Calculated properties

## ZrMoO2Cl4 (C2/m)
r2SCAN+D4 results
maximum local magnetic moment: 1.03 μB
saturation magnetization: 0.00 T
spin polarization ratio at the Fermi energy (absolute value): 0.0 %
FM stabilisation energy against the most favourable competing order: -5 meV per magnetic atom

## cubic HfRe (Pm3̄m)
r2SCAN results
net spin moment: 0.00 μ_B/atom

## rhombohedral Na₃InO₂F₂ (R3̄m), temperature: 300
Boltzmann equation in PET-OMAD (on a structure that the potential relaxed and DFT didn't) results
orientationally averaged κ_ph at T = 300 K from the BTE with MLIP force constants: 6.00 W/mK
BTE-calculated κ_latt in the direction of easiest heat flow at 300 K (ML interatomic potential): 8.00 W/mK
LTC in the most thermally resistive direction at 300 K from the phonon Boltzmann equation with MLIP force constants: 1.90 W/mK
ratio of κ_L along the most conductive direction to that along the least conductive at 300 K (Boltzmann transport, ML interatomic potential): 4.29
Tr(κ_L)/3 of the isotope-pure crystal at 300 K from the phonon Boltzmann equation with an ML interatomic potential: 6.00 W/mK
avg. phonon linewidth/frequency (300 K, BTE, ML potential): 3.4 %

## triclinic BaH₂SiP₄O₁₄ (P1̄)
r2SCAN results
enthalpy of formation: -2.42 eV/atom

## hexagonal CuBeP (P6₃mc)
HSE06 results
volume per atom: 13.3 A^3/atom

## tetragonal LaO (lanthanum monoxide) (P4/nmm)
vdW-DF3-opt2 results
enthalpy of formation: -2.95 eV/atom

## tetragonal BaIn₂Te₄ (I4̄)
r2SCAN+rVV10 results
volume per atom: 38.4 A^3/atom

## rhombohedral CuCdCl₃ (R3̄c)
r2SCAN+rVV10 results
volume per atom: 22.1 A^3/atom

## rhombohedral BN₉ (R3)
r2SCAN+D4 results
frequency of the lowest-lying optical mode: 60 cm-1
maximum zone-center phonon frequency with LO-TO splitting: 2274 cm-1
total width Δω of the hyperbolic spectral ranges: 130 cm-1

## orthorhombic CsGeBr₃ (cesium germanium bromide) (Amm2), start: r²SCAN
GW (G0W0@r2SCAN) results
theoretical band gap: 1.90 eV

## hexagonal KNa₄Cl₅ (P6₃/mmc)
HSE06 results
theoretical band gap: 6.48 eV

## trigonal Li₂GeN₂ (P3̄m1)
r2SCAN results
net spin moment: 0.00 μ_B/atom

## monoclinic SrCrF₈ (P2/m)
HSE06 results
theoretical band gap: 0.00 eV

## NaAlH4 (I41/a), (001) surface
r2SCAN results
specific surface energy: 0.20 J m⁻²

## rhombohedral cesium lead fluoride
r2SCAN+rVV10 results
enthalpy of formation: -2.74 eV/atom

## rhombohedral ScTcC₂ (R3̄m)
PBE results
calculated density: 6.39 g cm⁻³
energy above the convex hull of competing phases: 192 meV atom⁻¹
atomisation energy per atom: 6.85 eV/atom
N(E_F): 0.28 per eV per atom

## orthorhombic Na₃VO₄ (sodium orthovanadate) (Pmn2₁)
HSE06 results
theoretical minimum vertical gap between the valence and conduction bands: 5.83 eV

## monoclinic Na₂O₂ (sodium peroxide) (C2/m)
r2SCAN results
volume per atom: 13.5 A^3/atom
experimental value: Na2O2 (P-62m): volume 12.48 Å³/atom (diffraction)

## cubic KCaCoH₆ (F4̄3m)
evGW0 from PBE results
smallest direct gap from eigenvalue self-consistent GW0: 3.75 eV

## orthorhombic LuRhO₃ (Pnma)
HSE06 results
net spin moment: 0.00 μ_B/atom

## monoclinic LuNbO₄ (lutetium niobate) (P2/c)
r2SCAN results
enthalpy of formation: -3.42 eV/atom

## tetragonal LiBa₂NpO₆ (I4/m)
r2SCAN results
calculated density: 6.94 g cm⁻³
atomisation energy per atom: 5.65 eV/atom

## Sc2TcCu (Fm-3m)
r2SCAN results
volume per atom: 16.7 A^3/atom

## hexagonal AcRh₃Ga₂ (P6/mmm)
r2SCAN+rVV10 results
volume per atom: 17.8 A^3/atom